Computed values

Crystal; Symmetry; System; Method; Remark; Result; experiment
rhombohedral SnZnSeTe; R3m; In incorporated on the Sn sublattice, 1 in every 7 substituted; r²SCAN; -; D(E) averaged from about 0.4 eV below to about 0.4 eV above EF 0.214 states/eV per atom; -
tetragonal MnFe2Co(110) surface; P4mm; film thickness 7.9 Å; RPBE; -; magnetic moment per atom 2.10 μB per atom; -
Li3PSe3S; Cm; -; PBE; -; "ρ 2.946 g/cm^3; ⟨dNN⟩ 2.283 Å; unit-cell parameter a 8.290 Å; lattice parameter b 8.322 Å; cell length c 6.633 Å; conventional unit cell angle β 127.8 degrees"; -
bcc In(111) surface; -; film thickness 6.4 Å; PET-MAD-S 1.6 (machine-learned potential); -; surface energy 0.34 J/m^2; In (I4/mmm): mean surface energy = 0.674 J/m² (high temperature, near melting point)
1T-TiSe2; -; 2D form, 2 layers thick; optB86b-vdW; -; D(E) averaged from about 0.2 eV below to about 0.2 eV above EF 0.287 states/eV per atom; -
FeCu3; P4/mmm; (110) surface, 7.2 Å film; PBE; -; workfunction 4.46 eV; -
orthorhombic ordered Sn0.5Ge0.5S; Pmc21; 2D form, 3 layers thick; rVV10; doubtful; ionization potential 4.14 eV; -
FeB-type TiSi; -; -; LDA; doubtful: it includes the strain energy of another functional's geometry; E_f -0.84 eV/atom; formation enthalpy = -143 kJ/mol (mass spectrometry)
rhombohedral Y2Pt2BiSb; R3m; Si incorporated on the Sb sublattice, 1 in every 4 substituted; PBE; -; theoretical E_LUMO − E_HOMO 0.000 eV; -
hexagonal close-packed Na; -; -; PBEsol; doubtful; volume 35.5 Å3/atom; volume = 37.81 Å³/atom (5 K, diffraction)
hexagonal TaMoC2; P-6m2; neutral vacant Ta site, 36-atom supercell, referenced to the pure elements; MACE-MPA-0 (machine-learned potential); -; E_form 3.94 eV; -
orthorhombic TiGeO4(100) surface; Imm2; film thickness 7.4 Å; PBEsol; -; "⟨dNN⟩ 1.735 Å; separation of the film's two opposite outermost atomic planes 5.932 Å; shortest interatomic distance 1.717 Å"; -
Ga6P3Sb2As; C2; (100) surface, 18.4 Å film; PBEsol; -; electron affinity (EA) 4.18 eV; -
hexagonal Mn3Ir(0001) surface; P63/mmc; film thickness 8.0 Å; PBE; doubtful: it includes the strain energy of another functional's geometry; surface energy 2.62 J/m^2; -
orthorhombic Na5LiC6(010) surface; Imm2; film thickness 12.1 Å; r²SCAN; -; electron affinity (EA) 1.14 eV; -
Zr2GeSiO8; I-4; neutral O vacancy (next to 1 Ge), 24-atom cell, from the pure elements; PBE; -; E_form 3.62 eV; -
trigonal Pb2SnSeTe2(10-10) surface; P-3m1; film thickness 7.8 Å; PBE; -; electron affinity (EA) 4.03 eV; -
orthorhombic Ga3PAs2(100) surface; Pmn21; film thickness 5.9 Å; HSE06@PBE; -; ionization potential 5.51 eV; -
trigonal HfMoCN; P3m1; -; LDA; -; compression modulus 319 GPa; -
triclinic Re3Se4Cl; P-1; 2D form, 2 layers thick; PBE+D3(BJ); -; "⟨dNN⟩ 2.480 Å; z_max − z_min of the atomic positions 16.00 Å; average interlayer spacing 8.049 Å"; -
orthorhombic Na2SeO4; Fddd; -; PBE; -; static relative permittivity 6.5; -
orthorhombic PtSi(100) surface; -; film thickness 5.6 Å; PBEsol; -; D(E) averaged from about 0.2 eV below to about 0.2 eV above EF 0.536 states/eV per atom; -
Al4PAs2Sb; R3m; Si substituting for Sb, 1 in 4; PBE; doubtful: it includes the strain energy of another functional's geometry; energy of substitution 0.53 eV; -
BaGe5; Imma; As substituting for Ge (site 1 of 3), 3.33% As; rev-vdW-DF2; -; D(E) averaged from about 0.4 eV below to about 0.4 eV above EF 0.311 states/eV per atom; -